1. Eu3InO(110) slab (space group Pm-3m, cubic): DFT (r2SCAN) WF 2.30 eV
2. In3AsSe3 (space group Cm), (310) surface: r2SCAN+rVV10 surface energy 0.58 J m-2
3. zinc monoxide, substitutional vanadium on the zinc site: the study of a defect in HSE06 (with r2SCAN's lattice and size correction) depth of the deepest CTL from the closest band edge (HSE06 hybrid functional) 1.18 eV
4. monoclinic niobium(IV) telluride (space group C2/m, monoclinic): r2SCAN+D4 modulus of rigidity 24 GPa, modulus of elasticity 60 GPa
5. Ca7PbZn24O32 (space group P1), no spin: B3LYP enthalpy of formation -1.91 eV atom⁻¹
6. Hf15Ti16FeAl16 (space group P-3m1, trigonal): DFT (r2SCAN) mass per unit volume 7.58 g/cm³, formation energy with respect to competing phases 45 meV per atom, crystal binding energy relative to isolated atoms 5.17 eV atom⁻¹, total DOS at the Fermi energy 0.79 per eV per atom
7. TaW3BeB3 (space group Pmm2, orthorhombic): DFT (r2SCAN) bulk modulus K 321 GPa
8. Y4TeS3 (space group P63/mmc, hexagonal): DFT (r2SCAN) modulus of rigidity 46 GPa, modulus of elasticity 118 GPa
9. Zn7Ni8FeO16 (space group R-3m, rhombohedral): r2SCAN+U mass per unit volume 6.79 g/cm³, formation energy with respect to competing phases 65 meV per atom
10. IrSbSe4 (space group C2/m, monoclinic): HSE06 with spin-orbit coupling where it matters, averaged at 300 K, over all directions average hole effective mass (HSE06) 0.49 m₀
11. ZrSeCl (space group Pmmn, orthorhombic): r2SCAN+rVV10 net spin moment 0.00 Bohr magnetons per atom
12. MgPtIn (space group Pnma), (111) surface: DFT (r2SCAN) WF 4.08 eV
13. Ba3SiS5 (space group Pnma, orthorhombic): DFT (r2SCAN) net spin moment 0.00 Bohr magnetons per atom
14. alpha-barium aluminum pentafluoride(110) slab: DFT (r2SCAN) surface energy 0.41 J m-2
15. BiCuOSe (space group P4/nmm): DFT (r2SCAN) mass per unit volume 8.80 g/cm³, formation energy with respect to competing phases -9 meV per atom, crystal binding energy relative to isolated atoms 3.60 eV atom⁻¹; vs observed: density 8.9 g/cm³ (298 K, theoretical density from unit cell)
16. Ti3Br (space group Cmcm, orthorhombic), no spin: DFT (r2SCAN) average volume per atom 16.6 Å³ per atom
17. monoclinic gallium sesquioxide, Na_i center: a hydrogen-like model (on r2SCAN's band mass) (remark: a hydrogen-like estimate) donor ionization energy 0.03 eV, distance of the deepest charge transition level from the closer band edge 0.03 eV
18. Ga3O3(AsO4) (space group R3m): r2SCANh net spin moment 0.00 Bohr magnetons per atom
19. Sc3BO6 (space group Pnma, orthorhombic): r2SCAN+rVV10 mass per unit volume 3.73 g/cm³, formation energy with respect to competing phases 32 meV per atom, crystal binding energy relative to isolated atoms 7.19 eV atom⁻¹
20. calcium carbonate (space group P-1, triclinic): hybrid DFT (HSE06) average volume per atom 12.3 Å³ per atom; vs observed: volume 11.35 Å³/atom (293 K, diffraction)
21. K2BeGeTe4 (space group I-42m, tetragonal): r2SCAN+rVV10 bulk modulus K 24 GPa
22. YRh3C (space group Pm-3m, cubic): DFT (r2SCAN) enthalpy of formation -0.55 eV atom⁻¹
23. CaPr2Te4 (space group I-42d, tetragonal): r2SCAN+rVV10 mass per unit volume 6.27 g/cm³
24. Ag2In2GeSe6 (space group Cc): r2SCAN+rVV10 Eb (hydrogenic donor) 18.3 meV, effective Bohr radius of a hydrogenic donor 34.1 Å, static relative permittivity εr screening a point charge 11.6
25. Ti7TaN8 (space group Fm-3m), (100) surface: DFT (r2SCAN) (remark: on the Ti3TaN4 side of (100), with the saddle 0.36 eV below the gas) dissociative adsorption barrier of gas-phase H2O (r2SCAN) 0.00 eV
26. Ga4SnSb2Te (space group I-42m, tetragonal), Ga_i center: r2SCAN+rVV10 (remark: may include the filling of a band) single-atom gallium binding energy in the host -1.89 eV
27. TiSnO4 (space group Cmmm): hybrid DFT (HSE06) calculated VBM–CBM gap 3.40 eV
28. Y2Rh2Ga(112) slab (space group Immm, orthorhombic): DFT (r2SCAN) r2SCAN E_ads(CH4, molecular) -0.24 eV
29. CoAl5 (space group I4/mcm, tetragonal), O_i center: DFT (r2SCAN) single-atom oxygen binding energy in the host 4.24 eV, ΔV_rel(O_i) 8.9 Å3, change in total magnetic moment of the cell on adding one O atom 0.00 μ_B
30. Mg4TeSe2S (space group P-4m2, tetragonal): DFT (r2SCAN) modulus of rigidity 17 GPa, modulus of elasticity 45 GPa
31. Y24Al7TcO48(-111) slab (space group P1, triclinic): DFT (r2SCAN) surface energy 1.12 J m-2
32. Sr2MgAg2 (space group P4/mbm): DFT (r2SCAN) mean energy for a set of vacant lattice sites 0.89 eV